DFT results

crystal  space group  system  functional  remark  volume [Å³ per atom]  measured
Ga4Al3PAs6  R3m  at 6 GPa  DFT-PBEsol  -  20.9  -
CeLaCo2Si2  P4mm  +1% equibiaxial strain in (001)  PET-OMat-S (machine-learned potential)  -  19.6  -
Zn2SbTaAs4  Pmm2  -  DFT-r2SCAN  -  25.3  -
YAu2Tl  Fm-3m  -  DFT-PBEsol  -  21.0  -
BeCdHgSe3  P3m1  -  PET-OMat-S (machine-learned potential)  -  25.7  -
Sr2Mn2Pb  Pbam  -  DFT-PBE  -  28.7  -
ordered PbHf0.5Ti0.5O3  P4mm  +0.8% equibiaxial strain in (001)  DFT-PBE  -  13.8  -
CoNiSi4  R-3m  pressure: 2.5 GPa  DFT-PBEsol  -  12.5  -
high quartz (silicon dioxide)  -  +0.75% equibiaxial strain in (10-10)  MACE-MPA-0 (machine-learned potential)  -  14.1  unstrained SiO2 (P6222): volume = 13.23 Å³/atom (diffraction)
RbMnVF6  Imma  -  PBE+U  -  17.2  -
NaLiBi2O6  R3  -  SevenNet-l3i5 (machine-learned potential)  -  14.1  -
ordered Ge0.3Si0.7  R3m  pressure: 6 GPa  DFT-PBE  -  20.1  -
ScInAl2O6  R3  uniaxial strain ∥ [0001]: -3%  DFT-PBE  -  10.1  -
CdNiTe2  R-3m  -  DFT-PBEsol  -  22.2  -
TaAl  Pm-3m  -  DFT-PBE  -  16.8  -
Ga4Se3S  P3m1  +2% biaxial strain in the (0001) plane  PBE+D3(BJ)  -  24.4  -
GeTaCSn  P3m1  pressure: 6 GPa  DFT-PBEsol  -  17.5  -
HfWTi2O8  Cm  uniaxial strain ∥ [010]: +3%  MACE-MPA-0 (machine-learned potential)  -  13.7  -
SrAg2Si2  I4/mmm  pressure: 1 GPa  DFT-PBE  -  20.3  SrAg2Si2 (I4/mmm) at ambient pressure: volume = 20.11 Å³/atom (diffraction)
InAuSb2  R3m  -  DFT-PBE  -  33.0  -
InAlAs2  R3m  at 8 GPa  PET-OMat-S (machine-learned potential)  -  23.7  -
ZrW2MoN4  P2/m  -1% equibiaxial strain in (001)  DFT-PBEsol  -  10.2  -
GaVC2  P63mc  -  DFT-PBEsol  doubtful  11.9  -
ordered NiGe0.25Si0.75  R3  -  vdW-DF-C09  -  11.7  -